We ran PBE+D3(BJ) on ZnSnS3 (space group P3m1) (initial space group P3m1) and found that its orientationally averaged effective hole mass (harmonic average) is 0.407 m0, its G_VRH is 17.86 GPa, its Hill Young's modulus E_H is 44.19 GPa, its C11 is 101.2 GPa and its C12 is 20.71 GPa.

We ran DFT (LDA) on ordered Ga0.25Al0.75P0.75As0.25 (space group R3m) (+1.2% axial strain in the [0001] direction) and found that its orientationally averaged effective hole mass (harmonic average) is 0.290 m0, its strain energy per atom is 1.337 meV/atom and its axial stress under uniaxial loading (tensile positive) is 1.786 GPa.

When ScAlO3 (scandium aluminate) (space group C2/c) (pressurized to 12 GPa) is calculated with DFT-r2SCAN, the orientationally averaged effective hole mass (harmonic average) is 0.935 m0.

We ran PBE+D3(BJ) on ScInSe3 (space group P3m1) and found that its orientationally averaged effective hole mass (harmonic average) is 0.872 m0, its C11 is 61.59 GPa, its C12 is 24.08 GPa, its C13 is 16.58 GPa and its C33 is 42.88 GPa.

We ran DFT-PBEsol on ordered LiTa0.5Nb0.5O3 (space group R3) (-2% (0001) biaxial strain) and found that its orientationally averaged effective hole mass (harmonic average) is 1.880 m0, its strain energy per atom is 6.772 meV/atom and its mean in-plane normal stress in the tension-positive convention is -4.906 GPa.

When GeSi3 (space group P3m1) is calculated with TPSS, the orientationally averaged effective hole mass (harmonic average) is 0.211 m0.

When Ti3SnO8 (space group R-3) is calculated with PW91, the orientationally averaged effective hole mass (harmonic average) is 0.769 m0.

We ran DFT-PBEsol on PbZrO3 (PZO) (space group Amm2) (+1% axial strain in the [010] direction) and found that its orientationally averaged effective hole mass (harmonic average) is 0.573 m0.

We ran DFT-PBE on ordered Sn0.25Si0.75O2 (space group P2/m) (+1.6% (001) biaxial strain) and found that its orientationally averaged effective hole mass (harmonic average) is 1.357 m0.

We ran TASK on wurtzite indium(III) phosphide and found that its orientationally averaged effective hole mass (harmonic average) is 0.277 m0. In the lab, InP (P63mc) shows a hole mass of 0.81 m_e (nanostructure, along c, magneto-photoluminescence up to 29 T).

We ran DFT-r2SCAN on melilite-type Ba2CdGe2O7 (constrained to the Ba2ZnGe2O7 lattice) (remark: doubtful) and found that its orientationally averaged effective hole mass (harmonic average) is 1.581 m0.

We ran DFT-PBEsol on gamma-lithium aluminum oxide (+0.8% (001) biaxial strain) and found that its orientationally averaged effective hole mass (harmonic average) is 2.542 m0, its strain energy per atom is 0.484 meV/atom and its mean in-plane normal stress in the tension-positive convention is 1.220 GPa.